{"compound": "(010) orthorhombic NbV₂W₃Mo₆ surface", "space_group": "Cmmm", "system": "14.0-Å-thick slab", "method": "r²SCAN", "work function Φ [eV]": 4.19}
{"compound": "(112̄0) trigonal BaLaZn₂Si₂ surface", "space_group": "P3̄m1", "system": "8.5-Å-thick slab", "method": "GGA-PBEsol", "work function Φ [eV]": 3.16}
{"compound": "(110) tetragonal RuIr₄Co₃ surface", "space_group": "P4/mmm", "system": "3.7-Å-thick slab", "method": "N12", "remark": "doubtful", "work function Φ [eV]": 4.84}
{"compound": "(110) tetragonal MoNi₂Zn surface", "space_group": "P4/mmm", "system": "5.6-Å-thick slab", "method": "GGA-PBEsol", "work function Φ [eV]": 4.63}
{"compound": "LaPdZn2Si", "space_group": "Imm2", "system": "(100) surface, 8.5 Å film", "method": "r²SCAN+SOC", "work function Φ [eV]": 3.36}
{"compound": "(110) tetragonal TaRh₂Ga surface", "space_group": "P4/mmm", "system": "4.1-Å-thick slab", "method": "GGA-PBEsol", "work function Φ [eV]": 4.51}
{"compound": "(0001) hexagonal In surface", "space_group": "P6₃/m", "system": "9.8-Å-thick slab", "method": "BLYP", "work function Φ [eV]": 3.41, "experiment": "In (I4/mmm): work function 4.12 eV"}
{"compound": "Au₃In₅Sn", "system": "(010) slab, thickness ≈ 14 Å, indexed as {110} in the underlying cubic cell, Ag substituted for the outermost In", "method": "DFT-LDA", "work function Φ [eV]": 4.52}
{"compound": "(110) tetragonal Nb₄WMo₅ surface", "space_group": "P4/mmm", "system": "6.8-Å-thick slab", "method": "HSE", "work function Φ [eV]": 4.67}
{"compound": "(010) monoclinic FeIr₄Rh₃ surface", "space_group": "C2/m", "system": "5.4-Å-thick slab", "method": "GGA-PBEsol", "work function Φ [eV]": 4.96}
{"compound": "(100) tetragonal YPt₂GaGe surface", "space_group": "P4/nmm", "system": "4.1-Å-thick slab", "method": "GGA-PBEsol", "work function Φ [eV]": 3.78}
{"compound": "VRh", "space_group": "P4/mmm", "system": "(110) surface, 15.3 Å film", "method": "vdW-DF", "work function Φ [eV]": 4.29}